SevenNet-l3i5 (machine-learned potential) gives Fe3Ir (R-3m) an isotropic shear modulus μ (Hill approximation) of 51.68 GPa, a Hill Young's modulus EH of 144.5 GPa, an elastic constant C11 of 370.7 GPa, an elastic constant C12 of 165.4 GPa, an elastic constant C13 of 144.6 GPa and an elastic constant C33 of 484.6 GPa.

PET-OMat-S (machine-learned potential) gives Mg3ZnAl (C2/m) an isotropic shear modulus μ (Hill approximation) of 10.45 GPa, a Hill Young's modulus EH of 29.06 GPa, a polycrystalline Poisson's ratio ν (Hill average) of 0.390, a longitudinal sound velocity vl (polycrystalline) of 4.632 km/s, an isotropic aggregate VS of 1.967 km/s and a Debye temperature ΘD from the average sound velocity of 242.6 K.

PET-OMat-S (machine-learned potential) predicts that Hf2TiSiGe (Pmc21) has an isotropic shear modulus μ (Hill approximation) of 80.98 GPa, a Hill Young's modulus EH of 203.5 GPa, a highest Γ-point phonon frequency of the simulation cell of 381.8 1/cm, an E_mix (ref. Hf2TiSi2 and Hf2TiGe2, both P4/mbm) of 0.897 meV per atom, a polycrystalline Poisson's ratio ν (Hill average) of 0.257 and a longitudinal sound velocity vl (polycrystalline) of 5.104 km/s.

PET-OMat-S (machine-learned potential) gives tetragonal ordered Fe3Ga0.2Al0.8 (P4/mmm, no. 123) an isotropic shear modulus μ (Hill approximation) of 53.19 GPa, a Hill Young's modulus EH of 140.0 GPa, an elastic constant C11 of 146.1 GPa, an elastic constant C12 of 117.2 GPa, an elastic constant C13 of 116.7 GPa and an elastic constant C33 of 147.2 GPa.

PET-OMAD-S (machine-learned potential) predicts that Hf5Nb4C6 (P1) has an isotropic shear modulus μ (Hill approximation) of 95.84 GPa, a Hill Young's modulus EH of 244.0 GPa, a highest Γ-point phonon frequency of the simulation cell of 632.2 1/cm, an E_mix (ref. Hf3C2 and Nb3C2, both R-3m) of -13.52 meV per atom, a polycrystalline Poisson's ratio ν (Hill average) of 0.273 and a longitudinal sound velocity vl (polycrystalline) of 5.329 km/s.

PET-OMAD-S (machine-learned potential) gives tetragonal Hf4RhCu (P4/mmm, no. 123) an isotropic shear modulus μ (Hill approximation) of 50.58 GPa, a Hill Young's modulus EH of 134.0 GPa, an elastic constant C11 of 191.5 GPa, an elastic constant C12 of 92.93 GPa, an elastic constant C13 of 106.8 GPa and an elastic constant C33 of 155.5 GPa.

r2SCAN gives tausonite (STO) an isotropic shear modulus μ (Hill approximation) of 121.5 GPa, a Hill Young's modulus EH of 300.5 GPa, an elastic constant C11 of 353.5 GPa, an elastic constant C12 of 109.2 GPa, an elastic constant C44 of 121.0 GPa and a polycrystalline Poisson's ratio ν (Hill average) of 0.237. Experiment gives SrTiO3 (Pm-3m) a shear modulus of 116.78 GPa (perovskite, 298 K, Hill average of single-crystal elastic constants, ultrasonic pulse), a Young's modulus of 285 GPa, a C11 of 318.1 GPa (single crystal, 293 K, ultrasonic), a C12 of 103 GPa (cubic perovskite, 298 K), a C44 of 120.8 GPa (cubic perovskite, single crystal, 295 K, resonant ultrasound spectroscopy) and a Poisson's ratio of 0.226 (perovskite, 298 K, Hill average of single-crystal elastic constants, ultrasonic pulse).

PET-OMat-S (machine-learned potential) gives monoclinic BaGaGeSb3 (P21/m, no. 11) an isotropic shear modulus μ (Hill approximation) of 13.69 GPa, a Hill Young's modulus EH of 35.29 GPa, a highest Γ-point phonon frequency of the simulation cell of 180.8 1/cm, a polycrystalline Poisson's ratio ν (Hill average) of 0.289, a longitudinal sound velocity vl (polycrystalline) of 2.867 km/s and an isotropic aggregate VS of 1.562 km/s.

PET-OMAD-S (machine-learned potential) predicts that Y5GaSe4 (I4/m) has an isotropic shear modulus μ (Hill approximation) of 37.90 GPa, a Hill Young's modulus EH of 97.13 GPa, an elastic constant C11 of 155.7 GPa, an elastic constant C12 of 42.16 GPa, an elastic constant C13 of 21.73 GPa and an elastic constant C33 of 184.3 GPa.

PBEsol gives Sc2Te3 (R-3c) an isotropic shear modulus μ (Hill approximation) of 24.59 GPa, a Hill Young's modulus EH of 63.74 GPa, an elastic constant C11 of 76.50 GPa, an elastic constant C12 of 32.99 GPa, an elastic constant C13 of 41.24 GPa and an elastic constant C33 of 87.33 GPa.

PBEsol predicts that cubic RhAsTe (P213, no. 198) has an isotropic shear modulus μ (Hill approximation) of 80.96 GPa, a Hill Young's modulus EH of 203.0 GPa, an elastic constant C11 of 280.9 GPa, an elastic constant C12 of 65.66 GPa, an elastic constant C44 of 66.83 GPa and a polycrystalline Poisson's ratio ν (Hill average) of 0.254.

SevenNet-l3i5 (machine-learned potential) gives monoclinic Mg5Pt2 (C2/c, no. 15) an isotropic shear modulus μ (Hill approximation) of 13.11 GPa, a Hill Young's modulus EH of 36.51 GPa, a polycrystalline Poisson's ratio ν (Hill average) of 0.392, a longitudinal sound velocity vl (polycrystalline) of 3.452 km/s, an isotropic aggregate VS of 1.454 km/s and a Debye temperature ΘD from the average sound velocity of 181.6 K.

MACE-MPA-0 (machine-learned potential) gives hexagonal TiNi6Ge6 (P6/mmm, no. 191) an isotropic shear modulus μ (Hill approximation) of 74.86 GPa, a Hill Young's modulus EH of 194.2 GPa, an elastic constant C11 of 241.3 GPa, an elastic constant C12 of 105.9 GPa, an elastic constant C13 of 100.7 GPa and an elastic constant C33 of 353.6 GPa.

PBEsol predicts that orthorhombic Ba2AuAs (Immm, no. 71) has an isotropic shear modulus μ (Hill approximation) of 23.73 GPa, a Hill Young's modulus EH of 59.79 GPa, a polycrystalline Poisson's ratio ν (Hill average) of 0.260, a longitudinal sound velocity vl (polycrystalline) of 3.114 km/s, an isotropic aggregate VS of 1.774 km/s and a Debye temperature ΘD from the average sound velocity of 188.7 K.

SevenNet-0 (machine-learned potential) gives tetragonal Ti5Ni3 (P4/mmm, no. 123) an isotropic shear modulus μ (Hill approximation) of 27.64 GPa, a Hill Young's modulus EH of 77.99 GPa, an elastic constant C11 of 176.1 GPa, an elastic constant C12 of 133.6 GPa, an elastic constant C13 of 132.1 GPa and an elastic constant C33 of 165.9 GPa.

Stillinger-Weber (force field) gives tetragonal ordered ZnS0.8Te0.2 (I-4, no. 82) an isotropic shear modulus μ (Hill approximation) of 29.91 GPa, a Hill Young's modulus EH of 79.50 GPa, an elastic constant C11 of 114.7 GPa, an elastic constant C12 of 58.98 GPa, an elastic constant C13 of 60.70 GPa and an elastic constant C33 of 108.2 GPa.

MACE-MPA-0 (machine-learned potential) gives tetragonal Ti3Au5 (P4/mmm, no. 123) an isotropic shear modulus μ (Hill approximation) of 39.98 GPa, a Hill Young's modulus EH of 110.6 GPa, an elastic constant C11 of 178.6 GPa, an elastic constant C12 of 168.3 GPa, an elastic constant C13 of 126.9 GPa and an elastic constant C33 of 219.8 GPa.

r2SCAN predicts that triclinic RbK2Br3 (P1, no. 1) has an isotropic shear modulus μ (Hill approximation) of 7.22 GPa, a Hill Young's modulus EH of 18.62 GPa, an E_mix (ref. RbBr and KBr, both R3m) of 4.619 meV per atom, a polycrystalline Poisson's ratio ν (Hill average) of 0.290, a longitudinal sound velocity vl (polycrystalline) of 2.886 km/s and an isotropic aggregate VS of 1.569 km/s.

MACE-MPA-0 (machine-learned potential) gives monoclinic Ba2Ta2O7 (C2/m, no. 12) an isotropic shear modulus μ (Hill approximation) of 22.11 GPa, a Hill Young's modulus EH of 58.49 GPa, a polycrystalline Poisson's ratio ν (Hill average) of 0.323, a longitudinal sound velocity vl (polycrystalline) of 3.971 km/s, an isotropic aggregate VS of 2.033 km/s and a Debye temperature ΘD from the average sound velocity of 245.3 K.

PET-OMat-S (machine-learned potential) gives HfZr2PdNiCuAl3 (Pm) an isotropic shear modulus μ (Hill approximation) of 53.08 GPa, a Hill Young's modulus EH of 139.5 GPa, a highest Γ-point phonon frequency of the simulation cell of 329.6 1/cm, an E_mix (ref. Zr3PdNiCuAl3 and Hf3PdNiCuAl3, both P-6) of -2.079 meV per atom, a polycrystalline Poisson's ratio ν (Hill average) of 0.314 and a longitudinal sound velocity vl (polycrystalline) of 5.154 km/s.

PET-MAD-S 1.6 (machine-learned potential) predicts that monoclinic La3PdPtGe2 (C2/c, no. 15) has an isotropic shear modulus μ (Hill approximation) of 22.56 GPa, a Hill Young's modulus EH of 60.04 GPa, a highest Γ-point phonon frequency of the simulation cell of 201.3 1/cm, an E_mix (ref. La3Pd2Ge2 and La3Pt2Ge2, both Immm) of -0.041 meV per atom, a polycrystalline Poisson's ratio ν (Hill average) of 0.331 and a longitudinal sound velocity vl (polycrystalline) of 3.322 km/s.

SevenNet-l3i5+D3(BJ) (machine-learned potential) predicts that SrPbScBiO6 (R3) has an isotropic shear modulus μ (Hill approximation) of 26.56 GPa, a Hill Young's modulus EH of 74.35 GPa, a highest Γ-point phonon frequency of the simulation cell of 678.2 1/cm, a polycrystalline Poisson's ratio ν (Hill average) of 0.400, a longitudinal sound velocity vl (polycrystalline) of 4.593 km/s and an isotropic aggregate VS of 1.878 km/s.

MACE-MPA-0 (machine-learned potential) predicts that trigonal Ni9Hf4Ti5 (P31m, no. 157) has an isotropic shear modulus μ (Hill approximation) of 29.59 GPa, a Hill Young's modulus EH of 82.63 GPa, an elastic constant C11 of 170.6 GPa, an elastic constant C12 of 117.5 GPa, an elastic constant C13 of 112.3 GPa and an elastic constant C33 of 171.4 GPa.

PET-MAD-S 1.6 (machine-learned potential) gives K2LaO6At (Fm-3m) an isotropic shear modulus μ (Hill approximation) of 45.71 GPa, a Hill Young's modulus EH of 118.7 GPa, an elastic constant C11 of 215.1 GPa, an elastic constant C12 of 39.64 GPa, an elastic constant C44 of 28.61 GPa and a polycrystalline Poisson's ratio ν (Hill average) of 0.298.